crystal, space group, system, measured, functional, remark, maximum zone-center phonon frequency (no LO-TO splitting) [cm⁻¹]
Ga2NP, P3m1, -, -, PET-OMAD-S (machine-learned potential), without LO-TO splitting, 550
TaNbMo2P4, Imm2, -, -, PET-OMat-S (machine-learned potential), without LO-TO splitting, 430
YGaAl4N6, Cm, -, -, PET-OMAD-S+D3(BJ) (machine-learned potential), without LO-TO splitting, 786
NaLaPb2O6, I-42m, -, -, MACE-MPA-0 (machine-learned potential), without LO-TO splitting, 635
ordered In0.5Ga0.5As, P3m1, -0.5% biaxial strain in the (0001) plane, -, PET-OMat-S (machine-learned potential), without LO-TO splitting, 230
Ag3Cu2NiIn2, Amm2, -, -, PET-OMat-S (machine-learned potential), without LO-TO splitting, 189
Ga4PN3, P-43m, at 10 GPa, -, SevenNet-l3i5+D3(BJ) (machine-learned potential), without LO-TO splitting, 600
CrMnSi2, Pmn21, -, -, PET-OMat-S (machine-learned potential), without LO-TO splitting, 457
SnS2, -, "two-dimensional (2D) nanosheet, +2% uniaxial strain along a shortest lattice vector", -, DFT-PBEsol, without LO-TO splitting, 352
CsCl, Fm-3m, on the lattice of RbCl, "CsCl (Pm-3m): highest zone-centre phonon 101 cm⁻¹ (film, far-infrared transmission)", DFT-PBEsol, without LO-TO splitting, 141
Pt2WGa, Fm-3m, -, -, SevenNet-0 (machine-learned potential), without LO-TO splitting, 135
NiCu2AuSn2, I4mm, -, -, PET-OMat-S (machine-learned potential), without LO-TO splitting, 217